compound  space group  case  experiment  theory  remark  result
Ag₂PdP₂O₇  C2/c  N_{O} (site 2 of 4), on 1 of 14 sublattice sites  -  revPBE  doubtful  cell spin magnetic moment 0.958 μ_B; largest local magnetic moment (spin contribution) 0.301 μ_B
WMo₂VS₈  Pmm2  As_{S} (next to 1 Mo and 2 W), 12.5% As doping  -  r2SCAN+D3(BJ)  doubtful  lattice parameter b 12.18 Å
(0 0 1) Al₄GeO₈ surface  C2/m  22.7 Å thick film  -  DFT (PBE)  doubtful: it includes the strain energy of another functional's geometry  E_surf 1.41 J/m2
HgZn₇Se₄S₄  Pm  -  -  DFT (PBE)  -  ρ 5.049 g/cm3; nearest-neighbor distance averaged over all atoms 2.407 Å; unit-cell parameter a 6.927 Å; lattice parameter b 3.992 Å; lattice parameter c 13.11 Å; lattice angle β of the conventional cell 90.15 deg
wurtzite LiBr  P63mc  (10-10) surface, 14.3 Å film  -  DFT (PBEsol)  -  nearest-neighbor distance averaged over all atoms 2.484 Å; film thickness measured between the outermost atomic centers 12.21 Å; minimum interatomic distance 2.406 Å
Cd2Zn3S4Se  R3m  (11-20) surface, 7.9 Å film  -  DFT (PBEsol)  -  EA 4.07 eV
Mn3Co  Pm-3m  -  -  DFT (PBEsol)  doubtful  DOS near E_F (about ±0.4 eV) 1.380 states/eV per atom; VRH shear modulus G 157.7 GPa; E_VRH 404.6 GPa; frequency of the highest optical mode at Γ in the computed cell 225.1 1/cm; mixing energy relative to Mn and Co in the Fm-3m structure -37.64 meV/atom; Poisson's ratio (Hill) 0.283
Ba₂NiWO₆ (barium nickel tungstate)  Fm-3m  -  volume = 13.11 Å³/atom (diffraction)  DFT (PBE)  -  volume 13.6 Å³/atom
AuCdSb  F-43m  (110) surface, 7.1 Å film  -  DFT-LDA  -  DOS near E_F (about ±0.2 eV) 0.454 states/eV per atom
HfZrSe₄  P2₁/m  2D form, 2 ML  -  PBE+D3(BJ)  -  theoretical bandgap energy 0.31 eV
CdZn4S4Se  R3m  (11-20) surface, 3.9 Å film  -  PET-MAD-S 1.6 (machine-learned potential)  -  E_surf 0.39 J/m2
AlAs (aluminum arsenide)  -  film with its surfaces parallel to the (110) planes, ~12 Å thick, outermost As replaced by Sb  -  DFT (PBEsol)  -  theoretical bandgap energy 0.47 eV
LiZn3  P63/mmc  Ag substituting for Zn, 8.33% Ag  -  optB86b-vdW  doubtful: the k-mesh, or the interpolation on it, may be too coarse  DOS near E_F (about ±0.4 eV) 0.269 states/eV per atom
In₂AlAsSb₂  P3m1  Cd_{In} (next to 1 As and 3 Sb), on 1 of 8 sublattice sites  -  DFT (PBE)  -  ΔE_sub 0.43 eV
(1 1 1) vacancy-ordered double perovskite cesium hexachlorotellurate surface  -  18.1 Å thick film  -  PBEsol+D3  -  EA 3.42 eV
IrCu₆Al  R-3m  -  -  DFT-LDA  -  DOS near E_F (about ±0.4 eV) 0.488 states/eV per atom
(0 1 0) AlBN₂ surface  Cm  4.0 Å thick film  -  DFT (PBEsol)  -  EA 3.77 eV
NbW₂S₆  Cm  2D form, 1 layer thick  -  rev-vdW-DF2  -  work function φ 5.95 eV
GaAlP2  P1  neutral Ga vacancy (site 2 of 2), 32-atom cell  -  DFT (PBEsol)  -  largest local magnetic moment (spin contribution) 0.180 μ_B
ZrSe₃ (zirconium triselenide)  P2₁/m  2D form, 2 ML  -  rev-vdW-DF2  -  ionisation energy 5.40 eV
(0 1 0) SnGe₂STe₂ surface  Cm  4.2 Å thick film  -  DFT (PBE)  -  nearest-neighbor distance averaged over all atoms 2.660 Å; film thickness measured between the outermost atomic centers 2.226 Å; minimum interatomic distance 2.448 Å
theta-aluminium oxide  -  -  volume = 9.37 Å³/atom (diffraction)  SevenNet-0+D3(BJ) (machine-learned potential)  -  volume 9.5 Å³/atom
corundum-type In2O3  R-3c  (0001) surface, 7.2 Å film  bulk In2O3 (Ia-3): band gap = 2.7 eV  HSE06@PBE  -  theoretical lowest direct bandgap 3.006 eV
Mg2AlIn  P2/m  -  -  DFT (PBE)  -  DOS near E_F (about ±0.4 eV) 0.403 states/eV per atom